Task: estimate the HSE06 result for W3Mo2Ru5 in P4/mmm.
Answer: computed bandgap 0.00 eV

Q: What does v2-sregTM give for AlAuSiSe4 in I-4?
A: The computed bandgap is 1.55 eV.

Task: estimate the optPBE-vdW result for Cu2MgO3 in Pmmn.
Answer: computed bandgap 0.00 eV
In the lab, Cu2MgO3 (Pmmn) shows a band gap of 1.0 eV.

Q: What does LAK give for V2NbGa2 in P4/mbm?
A: The computed bandgap is 0.00 eV.

Q: What does HSE06 give for NaRhSe2 in R-3m?
A: The computed bandgap is 1.63 eV.

Q: What does PBEsol give for V3Se4 in P-1 (+2.25% axial strain along [100] at fixed cross-section)?
A: The computed bandgap is 0.00 eV.

Task: estimate the DD-RSH-CAM result for TiCs2ClBr5 in I4mm.
Answer: computed bandgap 4.20 eV

Task: estimate the r2SCAN result for In2AuCuPd6 in P-1 (under biaxial strain of -0.8% in the (001) plane).
Answer: computed bandgap 0.00 eV

Q: What does optPBE-vdW give for In3Au2Co2Sb3 in P3m1?
A: The computed bandgap is 0.00 eV.

Task: estimate the WC result for NbGe2O6 in P-31m.
Answer: computed bandgap 0.00 eV

Q: What does HSEsol give for Xe in P63/mmc (at a pressure of 4.5 GPa)?
A: The computed bandgap is 7.49 eV.
Experiment gives Xe (solid, Fm-3m) at ambient pressure a band gap of 9.32 eV (4.2 K, exciton absorption series limit).

Q: What does HSE06 give for Sn2Ag5 in P-1?
A: The computed bandgap is 0.00 eV.

Task: estimate the r2SCANh result for Pb3MgSe2Te2 in Cmm2.
Answer: computed bandgap 1.24 eV

Task: estimate the PBE0 result for As2S3 in Pnma (on the lattice of Sb2S3).
Answer: computed bandgap 2.08 eV
In the lab, unstrained As2S3 (monoclinic, P21/c) shows a band gap of 2.5 eV.

Task: estimate the r2SCAN0 result for Rb6OSe2 in P-3m1.
Answer: computed bandgap 3.49 eV

Task: estimate the B3LYP result for Ca2BO3F in R-3c (in the Cd2BO3F lattice).
Answer: computed bandgap 5.56 eV